r²SCAN run on PtMg₂Li [Fm3̄m, cubic], biaxially strained by +1% in the (001) plane finished: DOS near E_F (about ±0.2 eV) = 0.353 states/eV per atom, Fermi-surface average of v_F = 8.552 10⁵ m/s, E_strain = 0.716 meV/atom, average in-plane stress (tensile positive) = 0.797 GPa
PBEsol run on MnTe [P6₃/mmc, hexagonal], biaxially strained by +1.5% in the (112̄0) plane finished: Fermi-surface average of v_F = 3.278 10⁵ m/s, largest local magnetic moment (spin contribution) = 3.808 Bohr magnetons, E_strain = 2.013 meV/atom, average in-plane stress (tensile positive) = 1.161 GPa; vs measured: unstrained MnTe (NiAs type, P63/mmc): ordered moment 5 μB (for Mn)
PBE run on CoFeVGe [F4̄3m, cubic], ε = -2.25% along [111], all other strain components zero finished: DOS near E_F (about ±0.2 eV) = 0.500 states/eV per atom, Fermi-surface average of v_F = 1.932 10⁵ m/s, spin polarization near E_F = 83.69 %, largest local magnetic moment (spin contribution) = 1.072 Bohr magnetons, E_strain = 7.677 meV/atom, applied uniaxial stress (σ > 0 for tension) = -9.030 GPa
PBE run on Pb₄MgSe₃Te₂ [Cm, monoclinic], strained +0.75% in shear between [100] and [010] finished: computed minimum vertical band gap = 0.900 eV
PW91 run on InYN₂ [P4/mmm, tetragonal], -2% [110] uniaxial strain (remark: doubtful) finished: DOS near E_F (about ±0.2 eV) = 0.028 states/eV per atom
PBEsol run on Cu₂SSe [P3m1, trigonal], biaxially strained by -2.25% in the (0001) plane finished: volume = 17 Å^3/atom
PBE run on GaTlNP [R3m, rhombohedral], at 3 gigapascals (remark: doubtful) finished: Fermi-surface average of v_F = 7.688 10⁵ m/s
BLYP run on YLa₃O₆ [Pm, monoclinic] (remark: doubtful) finished: electron effective mass m* = 1.81 m_0
PBE run on Sr2CrReO6 [Fm-3m], +0.5% biaxial strain in the (001) plane (remark: doubtful) finished: crystallographic density D_x = 6.897 g/cm^3, nearest-neighbor distance averaged over all atoms = 2.130 Å, shortest Sr nearest-neighbour distance = 2.784 Å, distance from strontium to the furthest atom in its first coordination sphere = 2.796 Å, ε_⊥ (normal to the (001) plane) = -0.365 %
PBEsol run on Al₂NiCo [Cmmm, orthorhombic] finished: compression modulus = 183 GPa
PET-OMAD-S (machine-learned potential) run on Na₂SO₄-V, biaxially strained by +3% in the (001) plane finished: E_strain = 5.439 meV/atom, average in-plane stress (tensile positive) = 2.059 GPa
SevenNet-0 (machine-learned potential) run on cubic perovskite CaNbO3 [Pm-3m] finished: compression modulus = 179 GPa
PBEsol run on AlGa₂N₃ [P3m1, trigonal], biaxially strained by -1% in the (0001) plane finished: reciprocal of the direction-averaged inverse hole effective mass = 0.604 m_0, E_strain = 3.198 meV/atom, average in-plane stress (tensile positive) = -4.557 GPa
optB86b-vdW run on ZrTiO₄ [P4̄m2, tetragonal] finished: volume = 11 Å^3/atom
rev-vdW-DF2 run on Nb3MoS8 [Pmm2], +1% uniaxial strain along [001] finished: E_strain = 0.837 meV/atom, applied uniaxial stress (σ > 0 for tension) = 1.665 GPa
PBE run on orthorhombic ZnSnN2 [Pna21] finished: volume = 14 Å^3/atom
PBE+D3(BJ) run on β-GaS, biaxially strained by +3% in the (0001) plane finished: volume = 22 Å^3/atom; vs measured: unstrained GaS (P63/mmc): volume 21.57 Å³/atom (diffraction)
PBE run on CsRbFe4As4 [Cmmm], -3.6% biaxial strain in the (100) plane finished: a = 5.420 Å, length of lattice vector b = 14.72 Å, lattice parameter c = 5.119 Å, crystallographic density D_x = 6.030 g/cm^3, nearest-neighbor distance averaged over all atoms = 2.550 Å, shortest Cs nearest-neighbour distance = 3.430 Å
r²SCAN run on Hg₂STe [P3m1, trigonal], biaxially strained by -2% in the (0001) plane finished: E_strain = 6.029 meV/atom, average in-plane stress (tensile positive) = -1.565 GPa
LDA run on WTaTe₄ [P6̄m2, hexagonal], strained +2.25% in shear between [11̄00] and [0001] finished: DOS near E_F (about ±0.2 eV) = 0.532 states/eV per atom
PBE run on NbTaLi₂O₆ [C2, monoclinic], +2% [010] uniaxial strain finished: electron effective mass m* = 2.05 m_0
PBEsol run on SnGe₂SiO₈ [C2, monoclinic], (100) plane strained biaxially by +3%, remaining dimensions unchanged finished: nearest-neighbor distance averaged over all atoms = 1.719 Å, shortest Ge nearest-neighbour distance = 1.744 Å, distance from germanium to the furthest atom in its first coordination sphere = 1.758 Å
LDA run on Sn₂Cs₂Cl₃Br₃ [P4mm, tetragonal] finished: reciprocal of the direction-averaged inverse hole effective mass = 0.148 m_0
GFN1-xTB (tight binding) run on Si₃C [R3m, rhombohedral], -3% [0001] uniaxial strain (remark: doubtful: it relaxed to a cell whose proportions differ from the given one's by over 8%) finished: volume = 16 Å^3/atom